Calculated properties

Crystal & Symmetry & Functional & Remark & Result & expt. \\
\hline
CuPdRhFe & F$\bar{4}$3m, no. 216 & DFT (r2SCAN) & - & interband ε2 (3 eV) 16; interband ε2 (5 eV) 6.3 & - \\
AuSnTe & P213 & r2SCAN+rVV10 & metallic, and in good metals electrons carry most of the heat & bulk over shear modulus 2.81; longitudinal sound speed 3.40 km/s; transverse sound speed 1.67 km/s; mean sound speed 1.87 km/s; Debye temperature 189 K; minimum lattice thermal conductivity 0.43 W/(m K) & - \\
ordered Sr$_{0.5}$Ca$_{0.5}$Ga & Amm2, no. 38 & DFT (r2SCAN) & - & elastic constant (C44) 25.0 GPa; elastic constant (C55) 20.3 GPa; elastic constant (C66) 30.8 GPa & - \\
Al$_2$Au$_2$Ce & P4/nmm, no. 129 & DFT (r2SCAN) & - & resistivity times mean free path along worst axis 24.7 ×10⁻¹⁶ Ω m² & - \\
Sr2Bi2O7 & Imma & DFT (r2SCAN) & - & bulk modulus 117 GPa & - \\
PdRh$_2$Ru & R$\bar{3}$m, no. 166 & DFT (r2SCAN) & - & permittivity at 633 nm (ε1) -33; permittivity at 633 nm (ε2) 31 & - \\
HfCuTlTe$_2$Se & Cmcm, no. 63 & r2SCAN+rVV10 & - & field gradient Vzz (Tl) -6.09 ×10²¹ V/m²; field gradient's asymmetry (Tl) 0.33; field gradient Vzz (Cu) 1.93 ×10²¹ V/m²; field gradient's asymmetry (Cu) 0.47; quadrupole coupling size (Cu) 10.3 MHz; highest NQR line (Cu) 5.33 MHz & - \\
beta-CuRbC$_2$ & - & DFT (r2SCAN) & - & quadrupole coupling size (Cu) 99.4 MHz; highest NQR line (Cu) 49.7 MHz; field gradient Vzz (C) -5.08 ×10²¹ V/m²; field gradient's asymmetry (C) 0.00 & - \\
NaBa2CeS4 & P2/m & r2SCAN+rVV10 & - & energy above hull 59 meV/atom; cohesive energy 4.98 eV/atom; density 4.14 g/cm³ & - \\
Zn$_2$BO$_3$Br & R$\bar{3}$c, no. 167 & DFT (r2SCAN) & - & volume 18.9 Å³/atom & - \\
spinel Rh$_2$CoO$_4$ & - & r2SCAN+U & - & Neel temperature 20 K; mean field temperature 28 K; Curie Weiss temperature -19 K; magnon bandwidth 5.1 meV; fastest magnon speed 1.6 km/s & Néel temperature = 27 K, Curie-Weiss temperature = -30 K (spinel), highest magnon energy = 3.8 meV (roughly, at 4 K, by inelastic neutron scattering, on a powder) \\
CoNiSrF$_6$ & P$\bar{3}$1c, no. 163 & hybrid DFT (HSE06) & - & sizes of the largest moments within atomic spheres (Co) 2.66 μB; sizes of the largest moments within atomic spheres (Ni) 1.76 μB & - \\
CH$_4$BaN$_6$O$_4$ & P$\bar{1}$, no. 2 & r2SCAN+rVV10 & - & electrons per atom (filled shells, N 2p) 3.0; band centre from the valence band top (filled shells, N 2p) -3.98 eV; electrons per atom (filled shells, H 1s) 0.4; band centre from the valence band top (filled shells, H 1s) -7.11 eV & - \\
Ba8AgAu2N & Cmmm & DFT (r2SCAN) & - & interband ε2 (0.5 eV) 41; interband ε2 (0.75 eV) 33; interband ε2 (1 eV) 25; interband ε2 (1.25 eV) 18; interband ε2 (1.5 eV) 13; interband ε2 (2 eV) 6.0 & - \\
C$_{22}$H$_{28}$N$_2$O$_4$ & P$\bar{1}$, no. 2 & r2SCAN+rVV10 & - & electrons per atom (filled shells, C 2p) 2.8; band centre from the valence band top (filled shells, C 2p) -5.32 eV; electrons per atom (filled shells, H 1s) 0.7; band centre from the valence band top (filled shells, H 1s) -5.76 eV; electrons per atom (filled shells, O 2p) 4.5; band centre from the valence band top (filled shells, O 2p) -4.94 eV & - \\
Cu$_2$Mg$_2$Sc$_3$ & Cmmm, no. 65 & DFT (r2SCAN) & metallic, and in good metals electrons carry most of the heat & bulk over shear modulus 2.84; longitudinal sound speed 4.91 km/s; transverse sound speed 2.41 km/s; mean sound speed 2.70 km/s; Debye temperature 296 K; minimum lattice thermal conductivity 0.74 W/(m K) & - \\
AlGa$_2$Pd$_5$Ca$_2$ & P4/mbm, no. 127 & DFT (r2SCAN) & - & colour CIELAB (L*) 82; colour CIELAB (a*) 0.00; colour CIELAB (b*) 10; colour CIELAB (C*) 10 & - \\
BaAgBi2 & P4/nmm & r2SCAN+rVV10 & - & unscreened plasma energy of free electrons 4.18 eV; least unscreened plasma energy over polarisations 1.87 eV; lowest plasmon 2.13 eV; width of clear window above plasmon 0.00 eV; sunlight absorbed by an opaque piece 44 %; daylight through a 10 nm film 68 % & - \\
I$_2$BrCl & Cmc2$_1$, no. 36 & r2SCAN+rVV10 shifted to the HSE06 gap & - & refractive index at long wavelengths 2.37; electronic permittivity 5.62; refractive index at 589 nm 2.65; birefringence at long wavelengths 1.154; birefringence at 589 nm 1.578; Abbe number 5.4 & - \\
RbRhNpSe3 & P21/m & r2SCAN+rVV10 & - & mean Bader basin volume (Rb) 27.4 Å³; mean Bader basin volume (Rh) 19.1 Å³; mean Bader basin volume (Np) 20.8 Å³; mean Bader basin volume (Se) 33.5 Å³ & - \\
AuS & C2/c & DFT (r2SCAN) & - & formation energy -0.05 eV/atom & - \\
SnH$_2$F$_4$ & Cc, no. 9 & r2SCAN+rVV10 shifted to the HSE06 gap & - & onset of direct absorption at 1 per μm 5.79 eV; theoretical onset above band gap 0.08 eV; onset of direct absorption at 10 per μm 6.13 eV; direct absorption at 589 nm 0.00 per μm; efficiency of an ideal solar cell 0.5 μm thick by direct absorption 0.0 % & - \\
TlICl5 & C2/c & r2SCAN+rVV10 & - & nearest neighbours (I–Cl) 2.50 Å; nearest neighbours (Tl–Cl) 2.58 Å & - \\
Pd$_6$MgAs$_2$ & C2/m, no. 12 & DFT (r2SCAN) & - & resistivity times mean free path along worst axis 27.0 ×10⁻¹⁶ Ω m² & - \\